DFT results

Formula  Space group  Case  Method  Remark  ΔHf [eV atom⁻¹]  experiment
cubic AlNaCs2H6  Fm-3m  -  LDA  -  -0.31  -
monoclinic SiGeN2O  P2_1  -  PBE  doubtful: it includes the strain energy of another functional's geometry  -1.04  -
triclinic SbI3Cl8  P-1  -  SevenNet-0+D3(BJ) (machine-learned potential)  -  -0.70  -
rhombohedral CdZn3Te3Se  R3m  -  optB88-vdW  doubtful: it includes the strain energy of another functional's geometry  -0.55  -
WC-type NbN  P-6m2  -  PBE  doubtful: it includes the strain energy of another functional's geometry  -1.16  NbN (phase not stated): formation enthalpy -236.4 kJ/mol (298.15 K)
CdBiO2Br  P21/m  -  MACE-MPA-0 (machine-learned potential)  -  -1.30  -
hexagonal NiTiSi  P-62m  -  r2SCAN  -  -0.72  -
monoclinic NbLuS6  Pm  -  PBE+D3(BJ)  -  -1.14  -
monoclinic MoWS2Se2  Pm  -  PBE+D3(BJ)  -  -0.81  -
Sc3BiSe2Te3S  -  ultrathin sheet  MACE-MPA-0 (machine-learned potential)  -  -1.19  -
scheelite-type TcRbO4  -  -  revPBE  -  -1.77  -
rhombohedral YNaF4  R-3m  -  PBE  doubtful: it includes the strain energy of another functional's geometry  -3.62  YNaF4 (alloy, P-6): formation enthalpy -2311 kJ/mol (298 K, oxide melt solution calorimetry)